h-BN (P63/mmc), +3% uniaxial strain along [11-20], other dimensions held | rev-vdW-DF2 (remark: without LO-TO splitting) | highest Γ-point phonon frequency 1287 cm⁻¹ [experimental value: unstrained BN (hexagonal, AA' stacking, P63/mmc): highest zone-centre phonon 1367 cm⁻¹ (infrared spectroscopy)]
YCrO3 (Pnma, No. 62) | DFT (PBE) (remark: not the ground state; without LO-TO splitting) | highest Γ-point phonon frequency 625 cm⁻¹
TaSi7C8 (R3m, No. 160) | PET-OMat-S (machine-learned potential) (remark: without LO-TO splitting) | highest Γ-point phonon frequency 883 cm⁻¹
YGaN2 (R-3m, No. 166) | optB88-vdW (remark: without LO-TO splitting) | highest Γ-point phonon frequency 572 cm⁻¹
FeRuNi2 (Fm-3m, No. 225) | MACE-MPA-0 (machine-learned potential) (remark: not the ground state; without LO-TO splitting) | highest Γ-point phonon frequency 192 cm⁻¹
Ti2Ag (I4/mmm), -1.5% uniaxial strain along [110] | PET-OMat-S (machine-learned potential) (remark: without LO-TO splitting) | highest Γ-point phonon frequency 280 cm⁻¹
ordered Mg0.5Zn0.5O (R-3m, No. 166), -0.5% (0001) biaxial strain | rigid-ion Morse (force field) (remark: without LO-TO splitting) | highest Γ-point phonon frequency 711 cm⁻¹
hcp Mg (P63/mmc), -2.4% biaxial strain in the (11-20) plane | r2SCAN meta-GGA (remark: without LO-TO splitting) | highest Γ-point phonon frequency 289 cm⁻¹ [experimental value: unstrained Mg (hcp, P63/mmc): highest zone-centre phonon 241 cm⁻¹ (290 K, Γ3+ mode, from force-constant fit to measured phonon data)]
ordered Hf0.5Zr0.5O2 (Cmmm, No. 65), +1.5% (001) biaxial strain | DFT (PBEsol) (remark: without LO-TO splitting) | highest Γ-point phonon frequency 757 cm⁻¹
antifluorite Na2O | DFT-LDA (remark: without LO-TO splitting) | highest Γ-point phonon frequency 307 cm⁻¹
cubic ZrO2, at 3 GPa | rigid-ion Morse (force field) (remark: without LO-TO splitting) | highest Γ-point phonon frequency 725 cm⁻¹ [experimental value: ZrO2 (monoclinic, P21/c) at ambient pressure: highest zone-centre phonon 757 cm⁻¹ (highest Raman-active mode, Raman spectroscopy)]
SiS2-type BeCl2 | PET-OMAD-S+D3(BJ) (machine-learned potential) (remark: without LO-TO splitting) | highest Γ-point phonon frequency 701 cm⁻¹
wurtzite AlSb, +1% biaxial (11-20) strain at constant perpendicular cell length | DFT (PBE) (remark: without LO-TO splitting) | highest Γ-point phonon frequency 303 cm⁻¹ [experimental value: unstrained AlSb (F-43m): highest zone-centre phonon 319 cm⁻¹ (infrared reststrahlen reflectivity)]
1T-TiSe2 (P-3m1, No. 164), +1% (0001) biaxial strain | r2SCAN+D3(BJ) (remark: without LO-TO splitting) | highest Γ-point phonon frequency 303 cm⁻¹
ordered Cd0.25Zn0.75O (P3m1, No. 156), under uniaxial strain of +4.5% in the [0001] direction | DFT (PBEsol) (remark: without LO-TO splitting) | highest Γ-point phonon frequency 546 cm⁻¹
LaCu2 (P6/mmm, No. 191) | MACE-MPA-0 (machine-learned potential) (remark: without LO-TO splitting) | highest Γ-point phonon frequency 171 cm⁻¹
ordered W0.5Mo0.5SSe (P3m1, No. 156) | SevenNet-l3i5+D3(BJ) (machine-learned potential) (remark: without LO-TO splitting) | highest Γ-point phonon frequency 422 cm⁻¹
TiO2 (Pnma, No. 62), under +1.5% shear between [100] and [010] | r2SCAN meta-GGA (remark: without LO-TO splitting) | highest Γ-point phonon frequency 1017 cm⁻¹ [experimental value: unstrained TiO2 (rutile, P42/mnm): highest zone-centre phonon 826 cm⁻¹ (single crystal, B2g mode)]
ordered In2.5Al0.5N2P (Cm, No. 8) | PET-OMat-S (machine-learned potential) (remark: without LO-TO splitting) | highest Γ-point phonon frequency 635 cm⁻¹
InAu2Sb3 (Imm2, No. 44) | PET-MAD-S 1.6 (machine-learned potential) (remark: without LO-TO splitting) | highest Γ-point phonon frequency 172 cm⁻¹
MnIn2TiO6 (P-6m2, No. 187) | PET-OMat-S (machine-learned potential) (remark: without LO-TO splitting) | highest Γ-point phonon frequency 630 cm⁻¹
IrNi3Ge2Si2 (Pm) | MACE-MPA-0 (machine-learned potential) (remark: without LO-TO splitting) | highest Γ-point phonon frequency 381 cm⁻¹
B2 TiRu (Pm-3m, No. 221), uniaxial strain ∥ [110]: +2.4%, transverse dimensions constant | PW91 (remark: without LO-TO splitting) | highest Γ-point phonon frequency 207 cm⁻¹
PtNiCu2Al4 (Pmmm, No. 47) | DFT (PBE) (remark: without LO-TO splitting) | highest Γ-point phonon frequency 386 cm⁻¹